Computed values

DFT (r2SCAN) predicts that B2 WMo in Pm-3m (remark: without LO-TO splitting) has a highest zone-center phonon of 188 cm⁻¹.

PET-OMat-S (machine-learned potential) predicts that Ni$_5$PtFeMn in Pmm2 (remark: without LO-TO splitting) has a highest zone-center phonon of 267 cm⁻¹.

PET-OMAD-S (machine-learned potential) predicts that ZrHfSe$_4$ in P$\bar{4}$m2 (under 2 GPa pressure) (remark: without LO-TO splitting) has a highest zone-center phonon of 241 cm⁻¹.

PET-MAD-S 1.6 (machine-learned potential) gives MoW$_2$O$_9$ in Cmmm (remark: without LO-TO splitting) a highest zone-center phonon of 925 cm⁻¹.

SevenNet-0 (machine-learned potential) predicts that WC-type hafnium monosulfide in P$\bar{6}$m2 (remark: without LO-TO splitting) has a highest zone-center phonon of 211 cm⁻¹.

In the lab, NiO (R-3m) shows a highest zone-centre phonon of 398.6 cm⁻¹ (295 K, infrared reflectivity). rigid-ion Morse (force field) gives nickel oxide in P4$_2$/mmc (remark: without LO-TO splitting) a highest zone-center phonon of 782 cm⁻¹.

In experiments on Pb0.5Sn0.5Te (alloy, cubic rocksalt, Fm-3m), the highest zone-centre phonon is 29.04 cm⁻¹ (5 K, inelastic neutron scattering). DFT (PBEsol) gives PbSnTe$_2$ in P4/nmm (remark: without LO-TO splitting) a highest zone-center phonon of 103 cm⁻¹.

revPBE gives CsCl-type RuZr (under 20 GPa pressure) (remark: without LO-TO splitting) a highest zone-center phonon of 219 cm⁻¹.

RPBE gives CdTiO2S in P4/mmm (remark: without LO-TO splitting) a highest zone-center phonon of 428 cm⁻¹.

In the lab, SiC (3-layer polytype, F-43m) at ambient pressure shows a highest zone-centre phonon of 795 cm⁻¹ (Raman). DFT (PBEsol) predicts that 4H-silicon carbide (under 2.5 GPa pressure) (remark: without LO-TO splitting) has a highest zone-center phonon of 915 cm⁻¹.

Stillinger-Weber (force field) predicts that a sheet of Mo2Te3S (+2.4% biaxial strain in its plane) (remark: without LO-TO splitting) has a highest zone-center phonon of 452 cm⁻¹.

CHGNet 0.3.0 (machine-learned potential) predicts that a 2D sheet of germanium telluride (remark: doubtful; without LO-TO splitting) has a highest zone-center phonon of 118 cm⁻¹.

SevenNet-l3i5 (machine-learned potential) predicts that a 2D sheet of In$_2$TeSe (remark: without LO-TO splitting) has a highest zone-center phonon of 194 cm⁻¹.

DFT (PBEsol) predicts that PbCdSeTe in R3m (+0.8% uniaxial strain along [0001]) (remark: without LO-TO splitting) has a highest zone-center phonon of 131 cm⁻¹.

PET-OMat-S (machine-learned potential) predicts that AgVTe2 in R-3m (remark: not the ground state; without LO-TO splitting) has a highest zone-center phonon of 196 cm⁻¹.

DFT (PBEsol) predicts that Hf$_2$SrBaO$_6$ in Fm$\bar{3}$m (remark: without LO-TO splitting) has a highest zone-center phonon of 819 cm⁻¹.